AlO3Y (space group Pnma, no. 62) | HSE06 | theoretical least direct gap: 7.36 eV
F6Ni2Sr (space group P-31m, no. 162) | HSE06 | highest vibration at Γ, without the longitudinal shift, in HSE06: 457 cm⁻¹ | strength of the strongest infrared line in HSE06: 1076 km/mol per formula unit | strength per volume of all the infrared lines in HSE06: 14.45 km/mol per Å³ | share of the strongest infrared line in the strength of all, in HSE06: 59 % | frequency of the strongest infrared line in HSE06: 352 cm⁻¹
O4PSc (space group C2221, no. 20) | r2SCAN | highest vibration at Γ, without the longitudinal shift: 1208 cm⁻¹ | share of the strongest infrared line between 770 and 1250 cm⁻¹ in the strength of all: 27 % | strength of the strongest infrared line between 770 and 1250 cm⁻¹: 1849 km/mol per formula unit | strength per volume of all the infrared lines between 770 and 1250 cm⁻¹: 42.89 km/mol per Å³ | strongest infrared line between 770 and 1250 cm⁻¹: 1031 cm⁻¹
Cu2HgS2SiTe2 (space group C2, no. 5) | HSE06 | theoretical least direct gap: 1.05 eV
AlCuTe4Zn2 (space group I-42m, no. 121) | r²SCAN+rVV10 | volume: 27.6 Å³ per atom
Ag3ClSe4 (space group R3m, no. 160) | r²SCAN, on the structure from HSEsol, of the electrons alone, at long wavelengths | refractive index in r2SCAN: 2.646 | birefringence in r2SCAN: 0.453
Al3Nb2Pd (11-22) (space group P63/mmc, no. 194) | r2SCAN | surface energy: 2.32 J/m²
orthorhombic Y2TiO5 (space group Pnma) | Boltzmann equation in the hybrid HSE06 | share of the lattice thermal conductivity that is tunnelling between modes at 300 K by the Boltzmann equation in HSE06: 8.22 % | ratio of the best direction's lattice thermal conductivity to the worst's at 300 K by the Boltzmann equation in HSE06: 1.69 | lattice thermal conductivity in HSE06 at 300 K in the worst direction: 5.78 W/(m K) | mean width of the phonons, as a share of their frequency, at 300 K by the Boltzmann equation in HSE06: 2.10 % | mean lattice thermal conductivity at 300 K by the Boltzmann equation in HSE06: 7.27 W/(m K)
tausonite (O3SrTi), (100) surface | r²SCAN+rVV10 | surface energy: 1.60 J/m²
GeO8P2Sr (112) (space group C2/m, no. 12) | r2SCAN | surface energy: 0.88 J/m²
Ti3W2O12 (space group Pbcn) | r²SCAN, at 300 K with vibrations | volume at 300 K with vibrations by r2SCAN: 16.38 Å³ per atom
AlPd14Sn (space group P4/mmm, no. 123) | r2SCAN | shear modulus: 45 GPa | Young's modulus: 126 GPa
Ga2Se3 (space group I41md) | r2SCAN | shear modulus: 17 GPa | Young's modulus: 43 GPa; vs experimental value: Ga2Se3 (F-43m): Young's modulus = 60.5 GPa (Berkovich nanoindentation)
rutile GeO2 | r2SCAN | formation energy: -1.81 eV per atom; vs experimental value: formation enthalpy = -138.6 kcal/mol (tetragonal, 298 K)
As2GaK2Li (space group Cmce, no. 64) | HSE06 | theoretical band gap: 1.55 eV
AuO8Ta3 (space group Ibam, no. 72) | r2SCAN | magnetic moment: 0.00 μB per atom
Hf2Ni (space group I4/mcm), (312) surface, no spin | r2SCAN | surface energy: 2.07 J/m²
Al10O19Si2 (space group Pm, no. 6) | harmonic phonons in HSE06 (as a correction to r²SCAN's) | mean phonon frequency by HSE06: 511 cm⁻¹ | zero-point energy by HSE06: 95.1 meV per atom | lowest phonon among the waves that double the cell (negative if imaginary) by HSE06: 39 cm⁻¹ | top of the phonon spectrum by HSE06: 1260 cm⁻¹ | root-mean-square displacement of O along one axis at 0 K by HSE06: 0.0525 Å | mean force constant of O by HSE06: 332 N/m
CW2 (space group Pbcn, no. 60) | r2SCAN | shear modulus: 176 GPa | Young's modulus: 453 GPa; vs experimental value: CW2 (L'3 type, hexagonal, P63/mmc): Young's modulus = 419.72 GPa
AuCsSe2Zn (space group Cmme, no. 67) | phonons at Γ and the response to a field (r²SCAN) | static permittivity, as AMSET was given it: 9.6 | polar phonon's effective energy: 12 meV
BeN4Si2Zn (010) (space group Pc, no. 7) | r2SCAN | ionization energy: 5.81 eV
B2EuS4 (space group P21/c, no. 14) | Boltzmann equation in r²SCAN (remark: without scattering by spins) | ratio of the best direction's lattice thermal conductivity to the worst's at 300 K by the Boltzmann equation in r2SCAN: 2.01 | lattice thermal conductivity in its worst direction at 300 K by the Boltzmann equation in r2SCAN: 1.46 W/(m K) | mean lattice thermal conductivity in r2SCAN at 300 K: 2.1 W/(m K)
CaGaO12P3Ti (space group R3c, no. 161), temperature: 300 | PBEsol | lattice thermal conductivity in its best direction at 300 K by the Boltzmann equation in PBEsol: 1.79 W/(m K) | mean lattice thermal conductivity with one isotope of each element at 300 K by the Boltzmann equation in PBEsol: 1.73 W/(m K) | share of the heat-carrying phonons' scattering that is by four-phonon collisions at 300 K by the Boltzmann equation in PBEsol: 29.7 % | free path beyond which half of the heat is carried at 300 K by the Boltzmann equation in PBEsol: 6.5 nm | lattice thermal conductivity along a at 300 K by the Boltzmann equation in PBEsol: 1.79 W/(m K) | lattice thermal conductivity along b at 300 K by the Boltzmann equation in PBEsol: 1.79 W/(m K)
IrO6Sr2Zn (space group P21/c, no. 14) | r2SCAN | formation energy: -2.02 eV per atom